Calculated properties

We ran rSCAN on Cs5Cl3Br2 (space group Cmmm) (remark: doubtful: it includes the strain energy of another functional's geometry) and found that its formation energy is -2.14 eV/atom.
We ran PBE on AlCNb2 MAX phase (external pressure of 12 GPa) (remark: without LO-TO splitting) and found that its highest zone-center phonon frequency is 670 cm-1.
When MgZnV2F10 (magnesium zinc vanadium fluoride) (space group #5) is calculated with WC, the net magnetic moment is 0.29 μB/atom.
When Ge3SnTe4 (space group #166) (+2.4% biaxial strain parallel to (10-10), zero out-of-plane strain) is calculated with PBEsol, the energy relative to the unstrained cell is 11.92 meV/atom and the mean in-plane stress, positive in tension is 2.865 GPa.
When MnFe2CoNi8 intermetallic (space group #123) (-4.5% uniaxial strain parallel to [001]) is calculated with PET-OMat-S (machine-learned potential), the volume is 11.0 Å³/atom.
We ran PET-OMat-S (machine-learned potential) on CuPt-ordered Ga2AsSb (space group R3m) (+0.8% biaxial strain in the (11-20) plane) and found that its volume is 27.2 Å³/atom.
We ran PBEsol on HfTiOs2As2 (space group Amm2) (+0.5% biaxial strain in the (100) plane) (remark: doubtful: the average over energy may be far from the value at the Fermi level itself, and can even change the other way) and found that its density of states within about 0.4 eV of the Fermi level is 0.574 states/eV per atom.
We ran PBE on tetragonal PbTiO3 (space group P4mm) (-3.6% biaxial strain in the (001) plane, other dimensions held) (remark: doubtful: it relaxed to a cell whose proportions differ from the given one's by over 8%) and found that its computed band gap is 1.77 eV.
We ran rVV10 on LaYO3 (lanthanum yttrium oxide) (space group #164) (biaxially strained by +3% in the (0001) plane) (remark: doubtful) and found that its hole mass (harmonic mean over directions) is 2.595 m_e.
When 15R-CSi (space group #160) is calculated with MACE-MPA-0 (machine-learned potential) (remark: without LO-TO splitting), the highest zone-center phonon frequency is 863 cm-1. As measured, it has a highest zone-centre phonon of 965 cm⁻¹ (15R, Raman).
When SnSi2CO8 (space group P-4m2) is calculated with SevenNet-0 (machine-learned potential), the formation energy is -1.79 eV/atom.
We ran PBEsol on C2GeSi3 (space group #44) (biaxially strained by -3% in the (001) plane) and found that its computed band gap is 0.00 eV.
When MgZn3O4 (magnesium zinc oxide) (space group #156) (-3% uniaxial strain parallel to [0001]) is calculated with PBE, the lowest optical phonon at the zone centre (negative if imaginary) is 71.86 cm⁻¹.
When LaI3 (lanthanum iodide) (space group #176) is calculated with PBE0, the computed band gap is 3.83 eV. In experiments on LaI3 (Cmcm), the band gap is 3.3 eV.
We ran rigid-ion Morse (force field) on BaSrZr2O6 (space group Pmm2) (-2.4% uniaxial strain along [001]) (remark: doubtful) and found that its energy relative to the unstrained cell is 10.50 meV/atom and its uniaxial stress, positive in tension is -10.06 GPa.
When a nanosheet of ZnO (zinc oxide) is calculated with PBEsol, the electron affinity is 3.52 eV.